ordered AlSb0.5As0.5 (P4/mmm), -1.2% [110] uniaxial strain by TM => atomic volume 20 Å³/atom
Zn3Ag6Au2Cd (C2/m) by r2SCAN meta-GGA => crystal density 11.14 g/cc, mean nearest-neighbour (NN) spacing 2.803 Å, unit-cell edge length a 10.05 Å, cell parameter along the b axis 5.692 Å, lattice constant c 7.032 Å, interaxial angle β in the conventional cell 91.59 degrees
SnHgCu2Se3Te (Cm) by DFT (PBEsol) => lowest zone-centre optic mode frequency (negative when imaginary) 35.29 cm-1
TaGeSi (F222) by HISS => theoretical bandgap 0.0 eV [experimental value: TaGeSi (phase not stated): band gap 0 eV (metallic, no gap)]
Tl3NbS4 (I-43m) by r2SCAN meta-GGA => unit-cell edge length a 7.731 Å, crystal density 5.996 g/cc, mean nearest-neighbour (NN) spacing 2.611 Å
OsSrBaH6 (F-43m) by DFT-LDA => heat of formation -0.7 eV/atom
Na2LiRbSeS (Imm2) by HSE06 hybrid DFT => heat of formation -1.1 eV/atom
SnGa2Te4 (C2/m) by HSE06 hybrid DFT (remark: doubtful: this method may have relaxed the cell to another structure than the given one) => atomic volume 34 Å³/atom
TaTiN2 (Pmmn) by DFT-LDA (remark: doubtful: it includes the strain energy of another functional's geometry) => heat of formation -1.8 eV/atom
Sr2AsCl (R-3m), +1% biaxial strain in the (0001) plane by DFT (PBEsol) => strain-induced change in total energy 1.227 meV/atom, mean in-plane stress σ∥ (positive = tensile) 0.646 GPa
In2ZnLa3 (P4/mmm) by r2SCAN meta-GGA => ρλ perpendicular to the c-axis 24.17 10⁻¹⁶ Ω m², bulk resistivity × MFP, c direction 22.44 10⁻¹⁶ Ω m², νH 0.282, aggregate compressional wave velocity VP 3.522 km s⁻¹, shear sound speed (polycrystalline) 1.942 km s⁻¹, Debye temperature from elastic wave velocities 208.6 K
Cd2RaSb2 (P-3m1), at 6 GPa by LDA+SOC => atomic volume 29 Å³/atom
HfAg3F7 (Cm) by HSE06 hybrid DFT => lowest zone-centre optic mode frequency (negative when imaginary) 20.15 cm-1
LiO8 (Cm) by rev-vdW-DF2 => DOS within ~0.2 eV of EF 0.308 states/eV per atom
NiFe3B2 (Fmm2) by DFT-LDA => theoretical bandgap 0.0 eV
IrCoRu2Mo2Si6 (Fmm2), +2.4% shear deformation between [010] and [001] by optB88-vdW => DOS within ~0.4 eV of EF 0.442 states/eV per atom
Cu2Sb-type MnAlGe (P4/nmm), at 5 GPa by r2SCAN meta-GGA => dilatation ΔV/V -3.890 %
Tl2CuAgS4 (I-42m) by DFT (PBEsol) => Voigt–Reuss–Hill shear modulus 17.94 GPa, E_VRH 49.08 GPa, stiffness matrix element C11 77.18 GPa, stiffness matrix element C12 56.09 GPa, stiffness matrix element C13 55.12 GPa, stiffness matrix element C33 72.49 GPa
Al3PtNb2 (Cmmm) by HISS => DOS within ~0.2 eV of EF 0.259 states/eV per atom
Ag4BaSb2 (R-3m), lattice parameters set to SrAg4Sb2 values by MACE-MPA-0 (machine-learned potential) => lowest zone-centre optic mode frequency (negative when imaginary) 40.99 cm-1
diindium tritelluride (In2Te3) (R-3c) by AM05 => DOS within ~0.2 eV of EF 0.138 states/eV per atom
Zn2CdRb2O4 (C2/m) by MACE-MPA-0+D3(BJ) (machine-learned potential) => heat of formation -1.4 eV/atom
scandium tantalate (ScTaO4) (I4_1md) by r2SCAN+D3(BJ) => theoretical bandgap 3.7 eV
Bi2Ni (C2/m), at 1 GPa by PET-OMAD-S (machine-learned potential) => lowest zone-centre optic mode frequency (negative when imaginary) 55.53 cm-1
MgPb2SnS4 (C2/m) by DFT (PBEsol) => Debye temperature from elastic wave velocities 263.0 K
magnesium boron nitride (Mg3BN3) (P6_3/m) by WC => atomic volume 10 Å³/atom [experimental value: Mg3BN3 (P63/mmc): volume 12.46 Å³/atom (diffraction)]
Fe2RbAs2 (I4/mmm) by DFT-LDA (remark: doubtful: it relaxed to a cell whose proportions differ from the given one's by over 8%) => DOS within ~0.4 eV of EF 0.803 states/eV per atom, spin polarization near EF -52.22 %, largest local spin magnetic moment μ_spin 0.805 μB
ScBrI2 (C2/m), at 6 GPa by r2SCAN+D3(BJ) (remark: without LO-TO splitting) => highest phonon wavenumber at q = 0 (without LO–TO splitting) 295 cm-1
ordered Si0.5Sn0.5 (Pmma), (001) in-plane biaxial strain of +3.6%, no out-of-plane cell relaxation by OFR2 => strain-induced change in total energy 28.02 meV/atom, mean in-plane stress σ∥ (positive = tensile) 4.351 GPa
BeInAlTeSe3 (P1), at 6 GPa by HSE06 hybrid DFT => theoretical bandgap 2.3 eV
Ba2Al3Si (P-6m2) by r2SCAN meta-GGA => phonon-limited basal-plane resistivity at 300 K 60.56 μΩ cm, dimensionless electron–phonon coupling λel-ph 0.704, electron mean free path at 300 K 3.012 nm
ZnCdMg2Se2S2 (C2) by DFT (PBEsol) => heat of formation -1.0 eV/atom